Calculated properties

When SrAgBi (P63/mmc) is calculated with SCAN, the average volume per atom is 29.7 Å^3/atom. Experimentally, SrAgBi (P63/mmc) has a volume of 29.10 Å³/atom (diffraction).